DFT results

According to r2SCAN, Cd3As2 (space group P-4m2) (no spin) has a calculated band gap of 0.0 eV. Experiment gives Cd3As2 (I41/acd) an optical gap of 0.08 eV (5 K, infrared reflectivity).
According to Ziman's formula (on r2SCAN's electron-phonon coupling, with PBEsol's spin-orbit correction), Lu₂TlC (space group R3̄m, no. 166) (spin-orbit: if heavy) has a rise of the phonon-limited resistivity with temperature at 300 K in r2SCAN, with any correction for spin-orbit coupling of 0.354 % per K.
According to an optimally tuned hybrid (PBE-based, with a spin-orbit correction), RuN3F2 (space group P-1) has a calculated excess of the least direct gap over the band gap, by the optimally tuned hybrid of 0.00 eV.
At the r2SCAN level, BiSnTe (space group Imm2, no. 44) shows a bulk modulus of 33 GPa.
According to r2SCAN, with independent particles, MgAgAs (space group F-43m) has a film's extinction coefficient k at 365 nm of 1.42 and a film's refractive index n at 365 nm of 3.97.
At the r2SCAN level, MgAl₂Ti₅N₉H₂ (space group R3m, no. 160) shows a density of 4.01 g/cm³, a cohesive energy of 5.64 eV/atom and a states at Fermi level of 0.214 per eV per atom.
At the phonons alone in PBEsol, at 300 K level, Ca₇YPd₈ (space group Pm3̄m, no. 221) shows a mean free path of electrons at 300 K of 25.8 nm.
At the r2SCAN level, La₆CuSb₂ (space group Imm2, no. 44) (no spin) shows a density of 6.73 g/cm³, a cohesive energy of 4.34 eV/atom and a states at Fermi level of 1.038 per eV per atom.